Simulation summary

| Crystal | Space group | Theory | Volume [Å³ per atom] | lab value |
|---|---|---|---|---|
| CoAlF6 | P-1 | r2SCAN+U | 11.2 | - |
| KHg(HF2)F4 | P-1 | r²SCAN | 14.3 | - |
| monoclinic CaMn4O8 | #12 | r2SCAN+U | 13.1 | - |
| monoclinic La2Cu2Zn3 | #12 | r²SCAN | 19.8 | - |
| Ba2Au4InSn3 | P-4m2 | r²SCAN | 26.3 | - |
| Ba2NiPdZn6 | Fm-3m | r²SCAN | 22.2 | - |
| tetragonal Nb4S9Br8 | #107 | r2SCAN+rVV10 | 27.0 | - |
| monoclinic CaN2Cl2 | #12 | r2SCAN+rVV10 | 25.4 | - |
| orthorhombic Sc3ZrCo2 | #26 | r²SCAN | 18.2 | - |
| LaVO3 | Imma | r2SCAN+U | 12.1 | LaVO3 (Pnma): volume 12.11 Å³/atom (diffraction) |
| tetragonal Rb4TlBr6 | #128 | r2SCAN+rVV10 | 34.4 | - |
| orthorhombic Cs2PoOF4 | #63 | r²SCAN | 22.8 | - |